Calculated properties

* ScCdInO4 (space group Imma), -1.5% [100] uniaxial strain: DFT-PBE strain energy 1.575 meV atom⁻¹, stress along the uniaxial loading direction (positive for tension) -2.267 GPa
* In3GaSe4, free-standing 2D crystal: DFT-PBE (remark: doubtful) E_vac − E_VBM 5.96 eV
* TaNbC2 (space group P-6m2), at the lattice parameters of TaNbN2: DFT-PBEsol density of states within about 0.2 eV of the Fermi energy 0.499 states/eV per atom, average Fermi velocity 4.572 10⁵ m/s
* yttria (space group P21/m): SevenNet-l3i5+D3(BJ) (machine-learned potential) formation energy -3.57 eV per atom; vs observed: Y2O3 (Ia-3): formation enthalpy -1905.3 kJ/mol (298 K)
* bcc Fe (space group Im-3m), started as Fmmm: DFT-PBEsol (remark: doubtful) incompressibility 218 GPa; vs observed: bulk modulus 169.8 GPa (293 K, soft iron)
* Al2PAs (space group R3m), -1.5% [0001] uniaxial strain: DFT-PBE cell volume per atom 22.0 Å³/atom
* B31 nickel monosilicide, biaxially strained by +1.2% in the (100) plane: DFT-PBE cell volume per atom 12.4 Å³/atom; vs observed: unstrained NiSi (Pnma): volume 12.09 Å³/atom (diffraction)
* W5Mo3 (space group P2): LAK density of states within about 0.2 eV of the Fermi energy 0.406 states/eV per atom
* BAl2PAs2 (space group Imm2): DFT-PBE (remark: without LO-TO splitting) highest phonon wavenumber at q = 0 (without LO–TO splitting) 600 cm⁻¹
* In7P5As2 (space group R3m), biaxially strained by +1% in the (0001) plane: GFN1-xTB (tight binding) cell volume per atom 27.3 Å³/atom
* GeSi3 (space group Pmn21): DFT-PBE theoretical band gap 0.44 eV
* Ga6SbAs5 (space group P3m1): MACE-MPA-0+D3(BJ) (machine-learned potential) frequency of the lowest Γ-point optical mode (negative values denote imaginary frequencies) 33.43 cm⁻¹
* Pb3Sn3STe5 (space group Pmmm): WC (remark: doubtful: it includes the strain energy of another functional's geometry) formation energy -0.36 eV per atom
* W2Mn3Si (space group P63/mmc), spins alternating (0001) planes: DFT-PBEsol cell volume per atom 12.4 Å³/atom
* CsCl-type MgAu: AM05 density of states within about 0.4 eV of the Fermi energy 0.277 states/eV per atom
* BaPbF2Cl2 (space group R-3m): HSE06@PBE theoretical band gap 5.18 eV